First-principles data

In the lab, C14H6Br2O2 (P-1) at ambient pressure shows a volume of 11.91 Å³/atom (100 K, diffraction). Calculations on C₁₄H₆Br₂O₂ (P-1) (under 8 GPa pressure) with HSE06+D3(BJ) (remark: doubtful: the cell isn't fully relaxed) yield an atomic volume of 9.0 Å³/atom.
With PBEsol, we obtain for Mn₅In (Cmmm) a mean density of states in a window of roughly ±0.2 eV centred on E_F of 1.009 states/eV per atom, a spin polarization P close to the Fermi level of 1.48 % and a maximum site-projected spin moment of 3.030 μB.
Calculations on AlB₂NSb₂ (P3m1) with LDA yield a mean density of states in a window of roughly ±0.2 eV centred on E_F of 0.075 states/eV per atom.
With HISS, we obtain for CuV₂O₆ (copper metavanadate) (P-1) (under uniaxial strain of +1% in the [001] direction) a calculated E_g of 4.40 eV.
Calculations on NiVO₄ (Imma) (+2.4% equibiaxial strain in (001)) with PBEsol+DMFT yield a largest long-lived d-shell local moment in the paramagnetic state of 0.917 μB, a largest instantaneous d-shell moment m_inst of 1.425 μB and a mass enhancement m*/m of 3.787.
Calculations on Na₄AgI₅ (R-3m) with r²SCAN yield an orientationally averaged effective hole mass (harmonic average) of 1.125 m_e.
Calculations on CB₄Cl₆O (R3m) ([0001]–[11-20] shear strain: +4.5%) with rev-vdW-DF2 yield an elastic strain energy of 0.534 meV atom⁻¹ and a stress in shear of 0.177 GPa.
Calculations on Ta₄C₅ (I4/m) with r²SCAN yield a ρ_calc of 11.96 g cm⁻³, a nearest-neighbor distance averaged over all atoms of 2.154 Å, a lattice parameter a of 7.053 Å, a unit-cell parameter c of 4.374 Å and a mean first-shell distance ⟨R⟩ for the C site of 2.205 Å.
Calculations on FeCo₇ (Fm-3m) (+2% equibiaxial strain in (001)) with WC yield a mean density of states in a window of roughly ±0.2 eV centred on E_F of 1.088 states/eV per atom, a spin polarization P close to the Fermi level of -68.92 %, a maximum site-projected spin moment of 2.510 μB, a magnetocrystalline anisotropy energy (MAE, easy axis positive) of 0.013 meV atom⁻¹, a MCA energy density (+ easy axis, − easy plane) of 0.193 MJ/m³ and an orbital magnetic moment of the most magnetic element of 0.068 μB.
Calculations on Sn₃Ga (Pm-3m) with AM05 yield a mean density of states in a window of roughly ±0.2 eV centred on E_F of 0.533 states/eV per atom.
Calculations on Pt₈Li (I4/mmm) with HSE06 yield a calculated E_g of 0.00 eV.
With PBEsol, we obtain for Pb2TiBiSe6 (R-3) (-1% biaxial strain in the (0001) plane) an atomic volume of 27.5 Å³/atom.
With r²SCAN, we obtain for Fe₃Ni (Pm-3n) an E_form of -0.02 eV per atom.
With MVS, we obtain for Sn₃Si₂GeN₈ (Cm) (under 10 GPa pressure) a calculated E_g of 2.24 eV.
With LDA, we obtain for Zr₃VAu₂ (Cm) a mean density of states in a window of roughly ±0.2 eV centred on E_F of 0.886 states/eV per atom.
Calculations on Cs2CuAuCl2Br4 (I4/mmm) (-3% uniaxial strain along [100], other dimensions held) with HSE06 (remark: doubtful) yield an orientationally averaged effective hole mass (harmonic average) of 0.402 m_e.
With PBEsol, we obtain for LaMoN₂ (R-3m) (constrained to the InMoN₂ lattice) a calculated E_g of 0.00 eV.
With PBEsol, we obtain for CaInAlSe₄ (I-4) (remark: doubtful: it relaxed to a cell whose proportions differ from the given one's by over 8%) a CBM effective mass of 0.25 m_e.
With r²SCAN, we obtain for KMnF3 (I4/mcm) (-1.5% uniaxial strain along [001]) (remark: not the ground state) a net magnetization of 1.00 Bohr magnetons per atom.
Calculations on MgZnSe2 (I-42d) with HSE06 yield an E_form of -1.13 eV per atom.
With HISS, we obtain for C4H10 (P21/c) (at 2 GPa) (remark: doubtful) an orientationally averaged effective hole mass (harmonic average) of 3.864 m_e.
Calculations on AgIn₃P₂Se₂ (P-4m2) with M06-SX yield a calculated E_g of 1.05 eV.
With LDA, we obtain for Sn₄SSe₂Te (P4mm) an E_form of -0.43 eV per atom.
As measured, TiO2 (Pbca) has a volume of 10.72 Å³/atom (diffraction). Calculations on brookite (titania) with PBEsol yield an atomic volume of 10.7 Å³/atom.
With PBEsol, we obtain for GaAl₄N₂As₃ (I-4m2) an elastic stiffness c33 of 135.4 GPa, an elastic stiffness c44 of 57.18 GPa, a Poisson's ratio ν_H in the Hill approximation of 0.287, an estimated Vickers hardness (empirical correlation) of 7.701 GPa, a longitudinal sound velocity v_l (polycrystalline) of 6.405 km/s and an aggregate shear-wave velocity V_S of 3.500 km/s.
With HSE06, we obtain for Cs2Mg2Zn6As3P3 (Fmm2) (Fmm2 order with 57% unlike pairs) an E_form of -0.50 eV per atom.
Experiment gives unstrained CuAlO2 (R-3m) a volume of 10.04 Å³/atom (diffraction). Calculations on delafossite CuAlO2 (R-3m) (-1% uniaxial strain along [0001]) with PET-MAD-S 1.6 (machine-learned potential) yield an atomic volume of 9.9 Å³/atom.
With OFR2, we obtain for Ti₄NbMoNi₂ (P4/mmm) an atomic volume of 14.7 Å³/atom.
Calculations on ZnHg₄Se₂Te₃ (I-4m2) (+1% equibiaxial strain in (001)) with r²SCAN yield a strain perpendicular to the (001) plane of -1.380 %.
Calculations on C₁₃H₉BrN₂O₂Se (P2₁/c) with r2SCAN+D3(BJ)-ATM (remark: doubtful) yield an orientationally averaged effective hole mass (harmonic average) of 6.145 m_e.
Calculations on Ge₃Si₃C₄ (Imm2) with LDA yield a mean density of states in a window of roughly ±0.2 eV centred on E_F of 0.133 states/eV per atom.
With PBEsol, we obtain for KTlCdSnSe4 (I222) an atomic volume of 27.3 Å³/atom.